Simulation summary

crystal & space group & system & method & remark & result & experimental value \\
\hline
Ba4BO7 & P1 & dopants far apart & HSE06 & - & calculated max. energy gap near E_F 2.781 eV; calculated electronic gap between occupied and empty levels 0.532 eV; total spin moment per cell 2 μ_B; largest local magnetic moment (spin contribution) 0.081 μ_B & - \\
InSiTe3 & P-31m & lutetium replacing indium, substitution level 1/6 & HSE06+D3(BJ) & - & calculated max. energy gap near E_F 0.874 eV; calculated electronic gap between occupied and empty levels 0.874 eV & - \\
tin(II) telluride & Pnma & - & HSE06 & - & calculated max. energy gap near E_F 0.545 eV; calculated electronic gap between occupied and empty levels 0.545 eV & SnTe (rock salt, Fm-3m): band gap 0.18 eV \\
Pb4S2SeTe & Pm & neutral selenium vacancy, 32 atoms per supercell & DD-RSH-CAM & doubtful & calculated max. energy gap near E_F 0.390 eV; calculated electronic gap between occupied and empty levels 0.390 eV & - \\
FrRb2Ag3Sb2 & R-3m & neutral Sb-on-Ag antisite, 32-atom cell & r2SCAN & doubtful: the moment doesn't fit the electron count, so bands are partly filled on this k-mesh & calculated max. energy gap near E_F 0.758 eV; calculated electronic gap between occupied and empty levels 0.000 eV & - \\
HgSn2Pb2S5 & Cm & bromine replacing sulfur (site 5 of 5), substitution level 1/15 & HSE06 & - & calculated max. energy gap near E_F 1.109 eV; calculated electronic gap between occupied and empty levels 0.000 eV & - \\
CrF5 & Pbcm & - & M08-HX & doubtful & calculated max. energy gap near E_F 7.014 eV & - \\
SrBa2Sb2 & P-3m1 & - & BEEF-vdW & - & calculated max. energy gap near E_F 0.419 eV; calculated electronic gap between occupied and empty levels 0.419 eV & - \\
Ga3BP4 & Amm2 & neutral native boron interstitial, 32 atoms per supercell & HSE06 & - & calculated max. energy gap near E_F 1.026 eV; calculated electronic gap between occupied and empty levels 0.000 eV & - \\
Mg2C3 & Pnnm & Ag substituting for Mg, 1 in 16 & HSE06 & - & calculated max. energy gap near E_F 1.647 eV; calculated electronic gap between occupied and empty levels 0.430 eV; total spin moment per cell 1 μ_B; largest local magnetic moment (spin contribution) 0.084 μ_B & - \\
Nb3Ni5Sb5 & C2 & neutral Nb interstitial, 26-atom cell & PBEsol & - & calculated max. energy gap near E_F 0.424 eV; calculated electronic gap between occupied and empty levels 0.000 eV & - \\
In2PAs & Cm & - & HSE06 & - & calculated max. energy gap near E_F 0.821 eV; calculated electronic gap between occupied and empty levels 0.821 eV & - \\
Al2Ga6P7Sb & P1 & neutral gallium antisite on the phosphorus site (site 7 of 7), 32 atoms per supercell & rev-vdW-DF2 & - & calculated max. energy gap near E_F 0.501 eV; calculated electronic gap between occupied and empty levels 0.000 eV & - \\
manganese selenide & P4/nmm & - & r2SCAN0 & - & calculated max. energy gap near E_F 3.770 eV; calculated electronic gap between occupied and empty levels 3.770 eV; largest local magnetic moment (spin contribution) 4.464 μ_B & MnSe (NaCl type, Fm-3m): band gap 2.5 eV \\
LuAlNb2O8 & P1 & neutral O interstitial, 36-atom cell & HSE06 & - & calculated max. energy gap near E_F 4.590 eV; calculated electronic gap between occupied and empty levels 4.590 eV & - \\
CuAu-ordered copper aluminum diselenide & - & zinc replacing copper, substitution level 1/8 & HSE06+D3(BJ) & - & calculated max. energy gap near E_F 1.893 eV; calculated electronic gap between occupied and empty levels 0.000 eV & undoped CuAlSe2 (I-42d): band gap 2.67 eV (295 K) \\
Cd3PI3 & Pm & Ga substituting for Cd (site 2 of 3), 1 in 12 & HSE06 & - & calculated max. energy gap near E_F 1.178 eV; calculated electronic gap between occupied and empty levels 0.647 eV; total spin moment per cell 1 μ_B; largest local magnetic moment (spin contribution) 0.248 μ_B & - \\
LaAgGeTe3 & P21/m & neutral Te vacancy (next to 1 Ag, 2 Ge and 3 La), 24-atom cell & DD-RSH-CAM & - & calculated max. energy gap near E_F 1.072 eV; calculated electronic gap between occupied and empty levels 1.072 eV & - \\
ferroelectric lithium tantalate & R3c & tellurium replacing tantalum, 7.14% Te substitution & HSE06 & - & calculated max. energy gap near E_F 2.954 eV; calculated electronic gap between occupied and empty levels 1.174 eV; total spin moment per cell 1 μ_B; largest local magnetic moment (spin contribution) 0.174 μ_B & undoped LiTaO3 (R3c): band gap 4.8 eV \\
ReCl2Br2 & Immm & neutral Br interstitial, 30-atom cell & r2SCAN+D3(BJ) & - & calculated max. energy gap near E_F 0.497 eV; calculated electronic gap between occupied and empty levels 0.497 eV & - \\
Zn3Mg2Se4Te & R3m & neutral magnesium vacancy (next to 1 Se and 3 Te), 40 atoms per supercell & HSE06 & doubtful & calculated max. energy gap near E_F 1.589 eV & - \\
NiCs2P2S6 & P21/c & rubidium replacing cesium, substitution level 1/8 & LDA & doubtful & calculated max. energy gap near E_F 1.197 eV & - \\
AgIn3P2Te2 & P-4m2 & S substituting for P, 1 in 8 & HSE06 & - & calculated max. energy gap near E_F 0.433 eV; calculated electronic gap between occupied and empty levels 0.000 eV & - \\
TiSi3O8 & P2/m & N substituting for O (site 4 of 4), 12.5% N & HSE06 & - & calculated max. energy gap near E_F 2.691 eV; calculated electronic gap between occupied and empty levels 2.691 eV; total spin moment per cell 1 μ_B; largest local magnetic moment (spin contribution) 0.622 μ_B & - \\